Computed values

Compound	Symmetry	Case	experimental value	Method	Remark	Result
Sn2NiAg5	Pmm2, no. 25	applied [001]–[010] shear of +6.75%	-	RPBE	-	calculated energy band gap 0.00 eV
4H-SiC	P63mc, no. 186	initial symmetry P63mc, configuration 2	band gap 3.2 eV (4H, 300 K)	WC	-	calculated energy band gap 2.13 eV
ordered Cd0.5Hg0.5I2	C2/m, no. 12	-	-	LDA	without LO-TO splitting	highest phonon wavenumber at q = 0 (without LO–TO splitting) 137 cm^-1
Pt2WSe6	-	two-dimensional (2D) nanosheet, in the unit cell of WPt2S6	-	GGA-PBEsol	-	mean distance to the closest neighbouring atom 2.496 Å; z_max − z_min of the atomic positions 3.303 Å; average Se-site bond length (3 nearest neighbors) 2.541 Å
CuCoNi2Al4	Pmmm	+2% uniaxial strain along [010], other dimensions held	-	GGA-PBEsol	-	mean distance to the closest neighbouring atom 2.490 Å; shortest Cu–neighbor distance in the first coordination shell 2.541 Å; longest Cu–neighbour distance in the first coordination sphere 2.541 Å
ZnCd2SeTe2	P3m1, no. 156	(0001) plane strained biaxially by +1.5%	-	Stillinger-Weber (force field)	-	elastic strain energy 4.014 meV/atom; mean biaxial stress (tension positive) 1.410 GPa
CuGaRbAs2	P-4m2, no. 115	at 4 GPa	-	LDA	-	a-axis lattice constant 3.761 Å; unit cell dimension c 8.187 Å; theoretical density 5.286 g/cm³; mean distance to the closest neighbouring atom 2.586 Å; shortest Rb–neighbor distance in the first coordination shell 3.154 Å; longest Rb–neighbour distance in the first coordination sphere 3.154 Å
η2-CuAl	C2/m, no. 12	uniaxial strain ε = +1.6% along [100]	unstrained CuAl (C2/m): band gap 0 eV (metallic, no gap)	revPBE+D3(BJ)	-	calculated energy band gap 0.00 eV
Hg3CdMg2O6	R3, no. 146	biaxially strained by +2% in the (0001) plane, cell otherwise fixed	-	CHGNet 0.3.0 (machine-learned potential)	-	elastic strain energy 7.110 meV/atom; mean biaxial stress (tension positive) 3.552 GPa
ordered Ga0.5Al0.5P	Pmn21, no. 31	-	-	PET-OMat-S (machine-learned potential)	-	mean atomic volume 20.9 Å3/atom
CaB6	Pm-3m, no. 221	in the unit cell of YB6	unstrained CaB6 (Pm-3m): bulk modulus 170 GPa (powder, synchrotron XRD in a diamond anvil cell at room temperature)	r²SCAN	-	incompressibility 175 GPa
Ti3SiO8	C2/m, no. 12	(001) plane strained biaxially by -1%	-	rigid-ion Morse (force field)	-	mean atomic volume 9.8 Å3/atom
Sc2GaN3	P-3m1, no. 164	-	-	GGA-PBE	-	heat of formation -1.26 eV per atom
NbScO4	Cmmm, no. 65	-	-	SevenNet-0 (machine-learned potential)	without LO-TO splitting	highest phonon wavenumber at q = 0 (without LO–TO splitting) 743 cm^-1
BSb	-	two-dimensional (2D) nanosheet, both in-plane lattice constants changed by +2.4%	-	HSE	-	calculated minimum direct band gap 0.646 eV
Sc2ZnSe4	-	two-dimensional (2D) nanosheet	-	HSE	-	ionisation energy 5.75 eV
Ni4ZrY2Si6	I4/mmm, no. 139	-	-	GGA-PBE	-	calculated E_CBM − E_VBM over the mesh k-points only (may exceed the true Eg, taken as 0 if below 0.1 eV) 0.00 eV
Mn3CoFe3	Cm, no. 8	(100) plane strained biaxially by -0.5%	-	MACE-MPA-0 (machine-learned potential)	-	mean atomic volume 10.7 Å3/atom
Pb2HfSnO6	P4/mmm	-	-	MACE-MPA-0 (machine-learned potential)	-	arithmetic mean of the Voigt and Reuss shear moduli 79.31 GPa; Young's modulus (Voigt–Reuss–Hill average) 203.9 GPa; elastic stiffness coefficient c11 265.8 GPa; elastic stiffness coefficient c12 119.1 GPa; elastic stiffness coefficient c13 94.67 GPa; elastic stiffness coefficient c33 277.7 GPa
rhombohedral Sb2Se3	-	-	Sb2Se3 (Pnma): volume 27.09 Å³/atom (diffraction)	MACE-MPA-0+D3(BJ) (machine-learned potential)	-	mean atomic volume 26.1 Å3/atom
Pb2SnTiO6	P4mm	+2.4% uniaxial strain along [110]	-	r²SCAN	-	hole effective mass (harmonic mean over directions) 0.644 mₑ
B2NSb	Cm, no. 8	-	-	GGA-PBE	-	theoretical density 5.102 g/cm³; mean distance to the closest neighbouring atom 1.701 Å; a-axis lattice constant 6.875 Å; cell parameter along the b axis 2.732 Å; unit cell dimension c 5.455 Å; lattice parameter β (conventional cell) 90.93 °
MnPSe3	-	two-dimensional (2D) nanosheet, in the unit cell of MnPS3	-	GGA-PBEsol	-	density of electronic states g(E) within roughly 0.2 eV on either side of the Fermi level 0.381 states/eV per atom; spin polarisation near the Fermi level 58.61 %; largest single-site spin moment (m_max) 3.988 μ_B
Tl3ClBr2	P-6m2	+2.4% biaxial strain in the (0001) plane	-	GGA-PBEsol	-	electron effective mass m* 0.29 mₑ
sillimanite (Al2SiO5)	-	-	-	PBE+D4	-	electron effective mass m* 0.43 mₑ
β-Ti	-	-	volume 17.68 Å³/atom (298 K, diffraction)	PET-OMAD-S (machine-learned potential)	-	mean atomic volume 16.5 Å3/atom
ordered Ta0.5Nb0.5N	Pm, no. 6	uniaxial strain ε = +1% along [100]	-	r²SCAN	-	mean atomic volume 11.5 Å3/atom
ordered GeS0.5Se0.5	-	two-dimensional (2D) nanosheet, both in-plane lattice constants changed by +1%	-	HSE06@PBE	-	calculated energy band gap 2.21 eV
ordered MoSe1.5Te0.5	P3m1, no. 156	uniaxial strain ε = -1.5% along [0001]	-	LDA	-	mean atomic volume 20.4 Å3/atom
Sn2Hg	Fm-3m, no. 225	-	-	MACE-MPA-0 (machine-learned potential)	-	mean atomic volume 29.8 Å3/atom
SnZr3O8	Immm, no. 71	-	-	r2SCAN+D3(BJ)	-	heat of formation -3.24 eV per atom
TiZr2Pb3O9	Amm2, no. 38	-	-	PBE0	-	calculated minimum direct band gap 4.753 eV